First-principles data

crystal & symmetry & case & method & remark & result & experimental value \\
\hline
HgZn2Se2Te & P3m1 & - & MS0 & doubtful: it includes the strain energy of another functional's geometry & formation energy per atom -0.45 eV atom⁻¹ & - \\
monoclinic NaTaBr$_{6}$ & C2/m & - & r2SCAN & doubtful & hole effective mass (harmonic mean over directions) 2.504 m₀ & - \\
cubic Laves phase PuPt$_{2}$ & - & neutral missing Pt atom (VPt), Pt-rich limit, 24-atom supercell & LDA & doubtful: it includes the strain energy of another functional's geometry & defect formation energy 2.47 eV & - \\
orthorhombic ordered Sn$_{0.5}$Ge$_{2.5}$C & Pmm2 & - & r2SCAN & - & formation energy per atom 0.57 eV atom⁻¹ & - \\
(100) tetragonal CsSrCl$_{3}$ surface & P4/mbm & 11.6 Å thin film & MS1 & - & EA 1.60 eV & - \\
(010) monoclinic Sc$_{3}$Sb$_{2}$Te surface & C2/m & 12.3 Å thin film & r2SCAN & - & density of states within about 0.2 eV of the Fermi energy 0.647 states/eV per atom & - \\
Ba2RhPdGa & P4/nmm & (100) surface, 8.9 Å film & PBEsol & - & WF 2.74 eV & - \\
TiNb2Mo5 & I4/mmm & - & PET-OMAD-S (machine-learned potential) & - & formation energy per atom -0.10 eV atom⁻¹ & - \\
(010) orthorhombic La$_{3}$Ga$_{3}$Ge surface & Imm2 & 11.1 Å thin film & r2SCAN & - & surface energy 1.24 J/m^2 & - \\
(100) monoclinic NiAgZn$_{4}$ surface & C2/m & 17.2 Å thin film & OFR2 & doubtful & density of states within about 0.2 eV of the Fermi energy 0.313 states/eV per atom & - \\
hexagonal Ca$_{2}$NCl & P6$_{3}$/mmc & neutral missing N atom (VN), 32-atom host supercell & LDA & - & calculated largest eigenvalue gap in the neighborhood of the Fermi level 1.086 eV; calculated energy separation between the highest filled and lowest empty states 0.000 eV & - \\
Hf$_{2}$ZrIn$_{3}$ & - & thin (010)-oriented layer, t$_{film}$ ≈ 13 Å, surface ∥ parent {110}_tet, Cd replacing the outermost In & PBEsol & - & density of states within about 0.2 eV of the Fermi energy 0.905 states/eV per atom & - \\
(100) tetragonal Ti$_{5}$In$_{2}$Sb surface & I4/mmm & 10.4 Å thin film & r2SCAN+SOC & - & density of states within about 0.2 eV of the Fermi energy 0.913 states/eV per atom & - \\
(11-20) rhombohedral Sr$_{2}$PtAl surface & R3m & 8.7 Å thin film & optB88-vdW & doubtful & density of states within about 0.2 eV of the Fermi energy 0.737 states/eV per atom & - \\
PdAu4In2 & Cmmm & Cd substituting for In, 1 in 8 & HSE12s & - & density of states within about 0.4 eV of the Fermi energy 0.301 states/eV per atom & - \\
orthorhombic FeN$_{2}$ & Pnnm & Zn incorporated on the Fe sublattice (ZnFe), sublattice concentration 1/8 & BLYP & - & density of states within about 0.4 eV of the Fermi energy 0.773 states/eV per atom & - \\
monoclinic YPd$_{3}$Au$_{4}$ & C2/m & neutral Y self-interstitial (Y$_{i}$), 32-atom host supercell & r2SCAN+SOC & doubtful: a label or description may not fit the structure that was computed & density of states within about 0.4 eV of the Fermi energy 0.380 states/eV per atom & - \\
BeHg5Te6 & Cm & Ga substituting for Hg (site 1 of 3), 1 in 15 & r2SCAN & - & a-axis length 7.837 angstrom; unit cell dimension b 13.58 angstrom; c 7.865 angstrom; average distance from the dopant site to its 4 nearest neighbors 2.697 angstrom; ΔV$_{atom}$/V$_{atom}$ -0.254 % & - \\
tetragonal ordered PbS$_{0.5}$Se$_{0.5}$ & P4/nmm & - & r2SCAN & - & calculated smallest direct gap 0.635 eV & PbS0.5Se0.5 (alloy, Fm-3m): band gap = 0.33 eV (300 K) \\
monoclinic Ca$_{4}$Au$_{5}$Si$_{3}$ & Cm & Ge incorporated on the Si sublattice (GeSi) (site 3 of 3), sublattice concentration 1/9 & r2SCAN+D3(BJ) & - & density of states within about 0.4 eV of the Fermi energy 0.304 states/eV per atom & - \\
phi-AgIn2 & I4/mcm & Hf substituting for In, 1 in 16 & PBEsol & - & density of states within about 0.4 eV of the Fermi energy 0.418 states/eV per atom & - \\
trigonal ordered Ga$_{0.5}$Al$_{0.5}$P & P3m1 & neutral H interstitial (H$_{i}$), 36-atom supercell, referenced to the pure elements & PBEsol+D3 & doubtful: it includes the strain energy of another functional's geometry & defect formation energy 1.77 eV & - \\
rhombohedral Sc$_{8}$Ge$_{3}$BiTe$_{4}$ & R-3m & neutral missing Sc atom (VSc) (next to 1 Bi, 2 Ge and 3 Te), 32-atom supercell, referenced to the pure elements & HSE06 & doubtful: it includes the strain energy of another functional's geometry & defect formation energy 3.23 eV & - \\
Mn2Al & I4/mmm & Co substituting for Mn, 1 in 18 & optB88-vdW & - & density of states within about 0.4 eV of the Fermi energy 0.882 states/eV per atom & - \\